DFT results

Within PBEsol, Ruddlesden-Popper Sr₂TiO₄ [I4/mmm] (-1% strain applied along the [001] axis) (remark: without LO-TO splitting) is found to have a highest zone-center phonon of 574 cm-1. When unstrained Sr2TiO4 (I4/mmm) is measured, the highest zone-centre phonon is 578 cm⁻¹ (powder, Raman). Within PBE, AuIn2 [Fm-3m] (at 4 GPa) (remark: without LO-TO splitting) is found to have a highest zone-center phonon of 125 cm-1. Within PBEsol, orthorhombic W₂CSi [Pmm2] (remark: without LO-TO splitting) is found to have a highest zone-center phonon of 651 cm-1. Within PBEsol, B1 SrSe (under biaxial strain of -3% in the (001) plane) (remark: without LO-TO splitting) is found to have a highest zone-center phonon of 168 cm-1. Experimentally, unstrained SrSe (Fm-3m) has a zone-centre TO phonon of 141 cm⁻¹. Within PET-MAD-S 1.6 (machine-learned potential), tetragonal ScGaAlN₃ [I4mm] (remark: without LO-TO splitting) is found to have a highest zone-center phonon of 745 cm-1. Within PET-OMAD-S (machine-learned potential), tetragonal KInSe₂ [I4/mcm] (in the TlInSe₂ lattice) (remark: without LO-TO splitting) is found to have a highest zone-center phonon of 231 cm-1. Within PET-OMAD-S (machine-learned potential), tetragonal InAl₂SbAs₂ [I4̄m2] (remark: without LO-TO splitting) is found to have a highest zone-center phonon of 344 cm-1. cubic YCu₂In [Fm3̄m] (in the YAg₂In lattice) was studied in PET-OMAD-S (machine-learned potential) (remark: without LO-TO splitting), where its highest zone-center phonon equals 144 cm-1. tetragonal Sb₂AlP₃ [I4̄m2] was studied in PET-OMAD-S (machine-learned potential) (remark: without LO-TO splitting), where its highest zone-center phonon equals 416 cm-1. TiN (under uniaxial strain of +2.4% in the [111] direction, other dimensions fixed) was studied in PBEsol (remark: without LO-TO splitting), where its highest zone-center phonon equals 512 cm-1. Within PBEsol, rock-salt NaBr (pressurized to 0.5 GPa) (remark: without LO-TO splitting) is found to have a highest zone-center phonon of 145 cm-1. In the lab, NaBr (Fm-3m) shows a highest zone-centre phonon of 135 cm⁻¹ (film, far-infrared transmission). rock-salt ScAs [Fm3̄m] (under biaxial strain of +2.4% in the (001) plane, other dimensions fixed) was studied in MACE-MPA-0 (machine-learned potential) (remark: without LO-TO splitting), where its highest zone-center phonon equals 218 cm-1. tetragonal TiTaNbC₃ [I4mm] was studied in MACE-MPA-0 (machine-learned potential) (remark: without LO-TO splitting), where its highest zone-center phonon equals 658 cm-1. Within PBE, oldhamite (CaS) (remark: without LO-TO splitting) is found to have a highest zone-center phonon of 215 cm-1. In experiments on it, the highest zone-centre phonon is 232 cm⁻¹ (infrared spectroscopy). Within PBEsol, alpha-CsCl [Pm3̄m] (remark: without LO-TO splitting) is found to have a highest zone-center phonon of 93 cm-1. As measured, CsCl (Pm-3m) has a highest zone-centre phonon of 101 cm⁻¹ (film, far-infrared transmission). Within PBEsol, hexagonal Tl [P6₃/mmc] (remark: without LO-TO splitting) is found to have a highest zone-center phonon of 90 cm-1.